Simulation summary

Crystal & Symmetry & Theory & Paramagnetic Curie–Weiss temperature [K] & experimental value \\
\hline
LiFePO4 & Cmcm & r²SCAN+U & -23 & LiFePO4 (Pnma): Curie-Weiss temperature = -78 K (give or take 15, a mean over directions, from the magnetic susceptibility, on a single crystal) \\
MoLaCa$_2$O$_6$ & P$\bar{1}$ & r²SCAN+U & 0.65 & - \\